{"compound": "Bi4Sb2Se9", "space_group": "Cm", "method": "r²SCAN+D3(BJ)", "lattice constant a [Å]": 19.60, "lattice constant b [Å]": 4.102, "lattice constant c [Å]": 13.58, "density [g/cm³]": 6.984, "mean distance to the nearest neighbour [Å]": 2.855, "β of the conventional cell [°]": 128.8}
{"compound": "Mg2HgZnSe3S", "space_group": "Cm", "system": "at 4.5 gigapascals", "method": "GLLB-SC", "hole mass (harmonic mean over directions) [m_e]": 0.428}
{"compound": "Si", "space_group": "C2/m", "system": "+3.6% biaxial strain in the (010) plane", "method": "Stillinger-Weber (force field)", "remark": "without LO-TO splitting", "highest zone-center phonon [cm-1]": 568, "experiment": "unstrained Si (Fd-3m): highest zone-centre phonon 521 cm⁻¹ (at room temperature, by Raman spectroscopy)"}
{"compound": "Cd2SiTe4", "space_group": "I-42m", "method": "AM05", "lowest optical phonon at the zone centre (negative if imaginary) [cm⁻¹]": 41.61}
{"compound": "Cd4Ag4Bi3Sb", "space_group": "I4mm", "method": "DFT-PBEsol", "elastic constant C33 [GPa]": 102.8, "elastic constant C44 [GPa]": 5.46, "Poisson's ratio (Hill average)": 0.431, "longitudinal speed of sound in a polycrystal [km/s]": 2.821, "transverse speed of sound in a polycrystal [km/s]": 0.983, "elastic Debye temperature [K]": 116.6}
{"compound": "MnGe4S5", "space_group": "I4", "system": "spin-polarized, FM", "method": "SCAN+rVV10", "calculated band gap [eV]": 0.43}
{"compound": "TbCuAs2", "space_group": "P4/nmm", "method": "WC", "density of states within about 0.2 eV of the Fermi level [states/eV per atom]": 2.305, "spin polarisation near the Fermi level [%]": -88.15, "largest spin moment on one atom [μB]": 5.920}
{"compound": "MnCO3", "space_group": "P2/c", "system": "up-up-down spin configuration", "method": "SCAN0", "largest spin moment on one atom [μB]": 4.630, "energy relative to the parallel start [meV per Mn atom]": -4.749, "experiment": "MnCO3 (calcite, R-3c): ordered moment 5 μB (for Mn)"}
{"compound": "BaCa5ZrO8", "space_group": "Immm", "method": "MACE-MPA-0 (machine-learned potential)", "lowest optical phonon at the zone centre (negative if imaginary) [cm⁻¹]": 44.13}
{"compound": "PbZn6Te7", "space_group": "R3m", "method": "DFT-r2SCAN", "electron effective mass [m_e]": 0.92}
{"compound": "Sc2OsPd", "space_group": "P4/mmm", "method": "PET-OMat-S (machine-learned potential)", "remark": "without LO-TO splitting", "highest zone-center phonon [cm-1]": 322}
{"compound": "hexagonal Ni3N", "method": "DFT-r2SCAN", "density of states within about 0.2 eV of the Fermi level [states/eV per atom]": 0.569}